DFT results

| Formula | Symmetry | Case | Functional | Remark | Maximum zone-center phonon frequency (no LO-TO splitting) [cm-1] | experiment |
|---|---|---|---|---|---|---|
| LaAu4Zn | F-43m | - | PBEsol | without LO-TO splitting | 213 | - |
| AlCuZn2 | P63/mmc, no. 194 | - | PET-MAD-S 1.6 (machine-learned potential) | without LO-TO splitting | 306 | - |
| Hf6O | P-31m, no. 162 | - | PET-OMAD-S (machine-learned potential) | without LO-TO splitting | 395 | - |
| Sn2GeSi2 | R-3m | +1.6% biaxial strain in the (0001) plane | r2SCAN | without LO-TO splitting | 396 | - |
| CaAg2S2 | I41/amd, no. 141 | - | PBEsol | without LO-TO splitting | 352 | - |
| ScZrW4 | F-43m, no. 216 | - | HSE06 | without LO-TO splitting | 252 | - |
| ZnAl4Sb4S | R3m, no. 160 | - | HSE06 | without LO-TO splitting | 441 | - |
| O1-NiO2 | P-3m1 | +0.8% uniaxial strain along [1-100] | LDA | doubtful: it relaxed to a cell whose proportions differ from the given one's by over 8%; without LO-TO splitting | 660 | - |
| BaZnIn3 | I-4m2, no. 119 | - | MACE-MPA-0 (machine-learned potential) | without LO-TO splitting | 145 | - |
| kawazulite (Bi2Te2Se) | - | +1.8% [11-20]/[1-100] shear strain | rVV10 | without LO-TO splitting | 142 | Bi2Te2Se (R-3m): highest zone-centre phonon = 155 cm⁻¹ (at 10 K, by Raman scattering, on a single crystal) |
| V5Al | P4/mmm | - | PBEsol | without LO-TO splitting | 342 | - |
| KCuH2 | C2/m, no. 12 | uniaxially strained by +2% along [001] | r2SCAN | without LO-TO splitting | 1384 | - |
| Zn2SnO4 | Imma, no. 74 | - | r2SCAN | without LO-TO splitting | 709 | Zn2SnO4 (inverse spinel, Fd-3m): highest zone-centre phonon = 667 cm⁻¹ (ceramic, 300 K, Raman spectroscopy) |
| RuCo2Ni2 | R-3m, no. 166 | ε_biax = -0.8% in the (0001) plane | MACE-MPA-0 (machine-learned potential) | without LO-TO splitting | 249 | - |
| CaHg2 | Imma, no. 74 | - | HSE06 | doubtful; without LO-TO splitting | 197 | - |
| TiZrPtS6 | P3m1 | - | rVV10 | without LO-TO splitting | 347 | - |
| tetragonal YC2 | I4/mmm | +2% biaxial strain in the (001) plane | PET-OMat-S (machine-learned potential) | without LO-TO splitting | 1644 | - |
| wurtzite InSb | P63mc, no. 186 | - | PET-OMat-S (machine-learned potential) | without LO-TO splitting | 163 | InSb (zinc blende, F-43m): highest zone-centre phonon = 180 cm⁻¹ (Raman spectroscopy) |
| Pt4Zn | I4/m, no. 87 | - | MACE-MPA-0 (machine-learned potential) | without LO-TO splitting | 154 | - |
| RbCrF6 | R-3 | - | optPBE-vdW | without LO-TO splitting | 634 | - |
| PtCu3 | Pm-3m | - | PBEsol | without LO-TO splitting | 241 | - |
| CuBS2 | I-42d | +0.75% biaxial strain in the (100) plane | PBEsol | without LO-TO splitting | 652 | - |
| RbO2Cl | C2/c, no. 15 | - | MACE-MPA-0 (machine-learned potential) | doubtful: it relaxed to a cell whose proportions differ from the given one's by over 8%; without LO-TO splitting | 799 | - |
| BaTe | Pm-3m | at 1.5 GPa | PBEsol | without LO-TO splitting | 82 | - |
| KNaOsO4 | I-4, no. 82 | - | optPBE-vdW | without LO-TO splitting | 847 | - |
| W2IrCo | Pmmm, no. 47 | - | PBEsol | without LO-TO splitting | 240 | - |
| PdSe2F | C2221 | +1% uniaxial strain along [100] | PBEsol | without LO-TO splitting | 314 | - |
| Co2AgAl3 | P4/mmm, no. 123 | - | PET-OMat-S (machine-learned potential) | without LO-TO splitting | 353 | - |
| Cu2CdSiSSe3 | Cm, no. 8 | - | PBE0 | without LO-TO splitting | 480 | - |
| CaAuSi3 | I4mm, no. 107 | - | PET-MAD-S 1.6 (machine-learned potential) | without LO-TO splitting | 389 | - |
| Ba2WO5 | Pnma, no. 62 | +3.6% [100] uniaxial strain, lateral dimensions fixed | r2SCAN | without LO-TO splitting | 833 | - |
| Ga3NAs2 | P3m1 | +1.2% biaxial strain in the (10-10) plane | r2SCAN | without LO-TO splitting | 570 | - |